{"compound": "CaVSi₂O₆", "space_group": "C2/c, no. 15", "system": "double counting: following, bands: r2scan, kelvin: 600", "method": "r2SCAN+DMFT at 600 K, paramagnetic", "calculated energy gap of the paramagnetic state from dynamical mean-field theory [eV]": 3.8, "DMFT long-time local moment along one axis in the paramagnetic state, maximum over sites [Bohr magnetons]": 2.94, "maximum DMFT instantaneous local moment √⟨m_z²⟩ [Bohr magnetons]": 3.00}
{"compound": "Mg₃MnO₄", "space_group": "Pm-3m, no. 221", "system": "double counting: following, bands: pbesol, kelvin: 600", "method": "PBEsol+DMFT at 600 K, paramagnetic", "calculated energy gap of the paramagnetic state from dynamical mean-field theory [eV]": 3.4, "DMFT long-time local moment along one axis in the paramagnetic state, maximum over sites [Bohr magnetons]": 4.81, "maximum DMFT instantaneous local moment √⟨m_z²⟩ [Bohr magnetons]": 4.83}
{"compound": "CsNiO2", "space_group": "Cmce", "system": "double counting: following, bands: pbesol, kelvin: 600", "method": "PBEsol+DMFT at 600 K, paramagnetic", "calculated energy gap of the paramagnetic state from dynamical mean-field theory [eV]": 2.3, "DMFT long-time local moment along one axis in the paramagnetic state, maximum over sites [Bohr magnetons]": 2.61, "maximum DMFT instantaneous local moment √⟨m_z²⟩ [Bohr magnetons]": 2.67}
{"compound": "Gd3RuO6", "space_group": "Ia-3", "system": "double counting: following, bands: pbesol, kelvin: 600", "method": "PBEsol+DMFT at 600 K, paramagnetic", "calculated energy gap of the paramagnetic state from dynamical mean-field theory [eV]": 0.9, "DMFT long-time local moment along one axis in the paramagnetic state, maximum over sites [Bohr magnetons]": 0.97, "maximum DMFT instantaneous local moment √⟨m_z²⟩ [Bohr magnetons]": 1.37}
{"compound": "K₂Mn₃F₉", "space_group": "Cmmm, no. 65", "system": "double counting: following, bands: r2scan, kelvin: 600", "method": "r2SCAN+DMFT at 600 K, paramagnetic", "remark": "probably too wide", "calculated energy gap of the paramagnetic state from dynamical mean-field theory [eV]": 3.4}
{"compound": "TiBO₃", "space_group": "C2/c, no. 15", "system": "double counting: following, bands: r2scan, kelvin: 600", "method": "r2SCAN+DMFT at 600 K, paramagnetic", "calculated energy gap of the paramagnetic state from dynamical mean-field theory [eV]": 1.7, "DMFT long-time local moment along one axis in the paramagnetic state, maximum over sites [Bohr magnetons]": 0.98, "maximum DMFT instantaneous local moment √⟨m_z²⟩ [Bohr magnetons]": 1.29}
{"compound": "La₃TiO₆", "space_group": "P-1, no. 2", "system": "double counting: following, bands: pbesol, kelvin: 600", "method": "PBEsol+DMFT at 600 K, paramagnetic", "calculated energy gap of the paramagnetic state from dynamical mean-field theory [eV]": 1.0, "DMFT long-time local moment along one axis in the paramagnetic state, maximum over sites [Bohr magnetons]": 0.98, "maximum DMFT instantaneous local moment √⟨m_z²⟩ [Bohr magnetons]": 1.33}
{"compound": "Al₂MoBO₆", "space_group": "Pnma, no. 62", "system": "double counting: following, bands: r2scan, kelvin: 600", "method": "r2SCAN+DMFT at 600 K, paramagnetic", "calculated energy gap of the paramagnetic state from dynamical mean-field theory [eV]": 2.6, "DMFT long-time local moment along one axis in the paramagnetic state, maximum over sites [Bohr magnetons]": 2.80, "maximum DMFT instantaneous local moment √⟨m_z²⟩ [Bohr magnetons]": 2.99}
{"compound": "Fe5O8", "space_group": "P-1", "system": "double counting: following, bands: pbesol, kelvin: 600", "method": "PBEsol+DMFT at 600 K, paramagnetic", "calculated energy gap of the paramagnetic state from dynamical mean-field theory [eV]": 0.9, "DMFT long-time local moment along one axis in the paramagnetic state, maximum over sites [Bohr magnetons]": 4.68, "maximum DMFT instantaneous local moment √⟨m_z²⟩ [Bohr magnetons]": 4.71}
{"compound": "MnSi₂B₂O₈", "space_group": "P-3, no. 147", "system": "double counting: following, bands: pbesol, kelvin: 600", "method": "PBEsol+DMFT at 600 K, paramagnetic", "calculated energy gap of the paramagnetic state from dynamical mean-field theory [eV]": 6.8, "DMFT long-time local moment along one axis in the paramagnetic state, maximum over sites [Bohr magnetons]": 4.90, "maximum DMFT instantaneous local moment √⟨m_z²⟩ [Bohr magnetons]": 4.91}
{"compound": "YTiO₃", "space_group": "R-3, no. 148", "system": "double counting: following, bands: pbesol, kelvin: 600", "lab value": "YTiO3 (Pnma): band gap = 0.6 eV (single crystal, 4 K, absorption onset)", "method": "PBEsol+DMFT at 600 K, paramagnetic", "calculated energy gap of the paramagnetic state from dynamical mean-field theory [eV]": 0.8, "DMFT long-time local moment along one axis in the paramagnetic state, maximum over sites [Bohr magnetons]": 0.95, "maximum DMFT instantaneous local moment √⟨m_z²⟩ [Bohr magnetons]": 1.31}
{"compound": "LiMn₂O₄", "space_group": "P4₃32, no. 212", "system": "double counting: following, bands: pbesol, kelvin: 600", "lab value": "LiMn2O4 (Fd-3m): band gap = 1.2 eV", "method": "PBEsol+DMFT at 600 K, paramagnetic", "calculated energy gap of the paramagnetic state from dynamical mean-field theory [eV]": 2.4, "DMFT long-time local moment along one axis in the paramagnetic state, maximum over sites [Bohr magnetons]": 4.80, "maximum DMFT instantaneous local moment √⟨m_z²⟩ [Bohr magnetons]": 4.79}
{"compound": "cavoite (CaV₃O₇)", "system": "double counting: following, bands: pbesol, kelvin: 600", "method": "PBEsol+DMFT at 600 K, paramagnetic", "calculated energy gap of the paramagnetic state from dynamical mean-field theory [eV]": 1.2, "DMFT long-time local moment along one axis in the paramagnetic state, maximum over sites [Bohr magnetons]": 1.02, "maximum DMFT instantaneous local moment √⟨m_z²⟩ [Bohr magnetons]": 1.60}
{"compound": "Mn₂SiO₅", "space_group": "P-1, no. 2", "system": "double counting: following, bands: pbesol, kelvin: 600", "method": "PBEsol+DMFT at 600 K, paramagnetic", "remark": "probably too wide", "calculated energy gap of the paramagnetic state from dynamical mean-field theory [eV]": 2.7}
{"compound": "Mn₂ZrO₄", "space_group": "P4₁22, no. 91", "system": "double counting: following, bands: pbesol, kelvin: 600", "method": "PBEsol+DMFT at 600 K, paramagnetic", "calculated energy gap of the paramagnetic state from dynamical mean-field theory [eV]": 3.7, "DMFT long-time local moment along one axis in the paramagnetic state, maximum over sites [Bohr magnetons]": 4.84, "maximum DMFT instantaneous local moment √⟨m_z²⟩ [Bohr magnetons]": 4.86}
{"compound": "MgFe₃O₄", "space_group": "P2/m, no. 10", "system": "double counting: following, bands: pbesol, kelvin: 600", "method": "PBEsol+DMFT at 600 K, paramagnetic", "calculated energy gap of the paramagnetic state from dynamical mean-field theory [eV]": 2.6, "DMFT long-time local moment along one axis in the paramagnetic state, maximum over sites [Bohr magnetons]": 3.85, "maximum DMFT instantaneous local moment √⟨m_z²⟩ [Bohr magnetons]": 3.87}
{"compound": "Sr3Co2O6", "space_group": "Cmce", "system": "double counting: following, kelvin: 600", "method": "PBEsol+DMFT at 600 K, paramagnetic", "calculated energy gap of the paramagnetic state from dynamical mean-field theory [eV]": 1.7, "DMFT long-time local moment along one axis in the paramagnetic state, maximum over sites [Bohr magnetons]": 3.60, "maximum DMFT instantaneous local moment √⟨m_z²⟩ [Bohr magnetons]": 3.67}
{"compound": "YTi3O6", "space_group": "Ia-3", "system": "double counting: following, bands: pbesol, kelvin: 600", "method": "PBEsol+DMFT at 600 K, paramagnetic", "calculated energy gap of the paramagnetic state from dynamical mean-field theory [eV]": 0.3, "DMFT long-time local moment along one axis in the paramagnetic state, maximum over sites [Bohr magnetons]": 0.93, "maximum DMFT instantaneous local moment √⟨m_z²⟩ [Bohr magnetons]": 1.32}
{"compound": "bixbyite-type Ni₂O₃", "system": "double counting: following, bands: r2scan, kelvin: 600", "method": "r2SCAN+DMFT at 600 K, paramagnetic", "calculated energy gap of the paramagnetic state from dynamical mean-field theory [eV]": 0.0, "DMFT long-time local moment along one axis in the paramagnetic state, maximum over sites [Bohr magnetons]": 0.90, "maximum DMFT instantaneous local moment √⟨m_z²⟩ [Bohr magnetons]": 1.41}
{"compound": "Y3NiBS7", "space_group": "P63", "system": "double counting: following, bands: pbesol, kelvin: 600", "method": "PBEsol+DMFT at 600 K, paramagnetic", "calculated energy gap of the paramagnetic state from dynamical mean-field theory [eV]": 2.1, "DMFT long-time local moment along one axis in the paramagnetic state, maximum over sites [Bohr magnetons]": 1.70, "maximum DMFT instantaneous local moment √⟨m_z²⟩ [Bohr magnetons]": 1.80}
{"compound": "Li₂NiMn₂AlO₈", "space_group": "C2/m, no. 12", "system": "double counting: following, bands: pbesol, kelvin: 600", "method": "PBEsol+DMFT at 600 K, paramagnetic", "calculated energy gap of the paramagnetic state from dynamical mean-field theory [eV]": 0.6, "DMFT long-time local moment along one axis in the paramagnetic state, maximum over sites [Bohr magnetons]": 2.97, "maximum DMFT instantaneous local moment √⟨m_z²⟩ [Bohr magnetons]": 3.16}
{"compound": "LiMn₂O₃", "space_group": "P-1, no. 2", "system": "double counting: following, bands: pbesol, kelvin: 600", "method": "PBEsol+DMFT at 600 K, paramagnetic", "calculated energy gap of the paramagnetic state from dynamical mean-field theory [eV]": 2.1, "DMFT long-time local moment along one axis in the paramagnetic state, maximum over sites [Bohr magnetons]": 4.79, "maximum DMFT instantaneous local moment √⟨m_z²⟩ [Bohr magnetons]": 4.81}
{"compound": "Fe₇O₁₁", "space_group": "C2/c, no. 15", "system": "double counting: following, bands: pbesol, kelvin: 600", "method": "PBEsol+DMFT at 600 K, paramagnetic", "calculated energy gap of the paramagnetic state from dynamical mean-field theory [eV]": 0.6, "DMFT long-time local moment along one axis in the paramagnetic state, maximum over sites [Bohr magnetons]": 4.70, "maximum DMFT instantaneous local moment √⟨m_z²⟩ [Bohr magnetons]": 4.73}
{"compound": "Y₃NiBSe₇", "space_group": "P6₃, no. 173", "system": "double counting: following, bands: pbesol, kelvin: 600", "method": "PBEsol+DMFT at 600 K, paramagnetic", "calculated energy gap of the paramagnetic state from dynamical mean-field theory [eV]": 2.0, "DMFT long-time local moment along one axis in the paramagnetic state, maximum over sites [Bohr magnetons]": 1.75, "maximum DMFT instantaneous local moment √⟨m_z²⟩ [Bohr magnetons]": 1.84}